Computed values

compound & space group & case & theory & volume [Å³ per atom] & expt. \\
\hline
In3Ga2P3As2 & Imm2, orthorhombic & -1.5% biaxial strain in the (010) plane & SevenNet-0 (machine-learned potential) & 24.8 & - \\
CaMg2Bi2 & P-3m1, trigonal & - & SevenNet-l3i5 (machine-learned potential) & 30.8 & volume = 29.57 Å³/atom (173 K, diffraction) \\
EuPd2Ge2 & P4/nmm, tetragonal & -0.75% biaxial strain in the (110) plane & PET-OMat-S (machine-learned potential) & 19.6 & - \\
half-Heusler IrMnSb & - & +2.25% biaxial strain in the (111) plane & MACE-MPA-0 (machine-learned potential) & 19.5 & - \\